PET-OMAD-S (machine-learned potential) gives BGaP2 (space group P3m1, #156) a volume of 15.5 Å³/atom.
SevenNet-0 (machine-learned potential) gives AlIn3P4 (space group P-43m, #215) a volume of 24.9 Å³/atom.
In experiments on LaAlO3 (Pm-3m), the volume is 11.11 Å³/atom (diffraction). PET-OMat-S (machine-learned potential) gives cubic lanthanum aluminium oxide a volume of 11.1 Å³/atom.
Stillinger-Weber (force field) gives SSe3Zn4 (space group P-43m, #215) a volume of 22.1 Å³/atom.